First-principles data

| crystal | space group | system | experimental value | method | volume [Å³ per atom] |
|---|---|---|---|---|---|
| monoclinic GeSnO4 | P2/c, no. 13 | - | - | DFT (LDA) | 10.3 |
| orthorhombic CuBiS2 | Pnma, no. 62 | -2.4% [001] uniaxial strain | unstrained CuBiS2 (Pnma): volume 21.85 Å³/atom (diffraction) | DFT-r2SCAN | 21.8 |
| InGaAsP | P-4m2 | +0.75% uniaxial strain along [001] | - | DFT-PBEsol | 24.0 |
| monoclinic Zn2Y2Cu2As3P | Cm, no. 8 | - | - | DFT-PBEsol | 18.4 |
| TiOsGa2 | F-43m | - | - | SevenNet-l3i5 (machine-learned potential) | 14.7 |
| tetragonal Li2BeSiTe4 | I-4, no. 82 | at 2 GPa | - | PBEsol+D3(BJ) | 24.3 |
| SrAg2Al | R-3m | - | - | optB88-vdW | 24.9 |
| orthorhombic Ba2Sr3Pd | Immm, no. 71 | (001) biaxial strain, ε = -2.4% | - | DFT-PBEsol | 45.8 |
| tetragonal Ta2WMo3 | P4/mmm, no. 123 | - | - | DFT-r2SCAN | 16.4 |
| monoclinic Pt2SSe3 | Cm, no. 8 | - | - | r2SCAN+D3(BJ) | 20.5 |
| cubic Mg3Y | Pm-3m, no. 221 | - | - | DFT-HSE06 | 25.4 |
| trigonal Ga2PAs | P3m1, no. 156 | - | - | vdW-DF2 | 24.5 |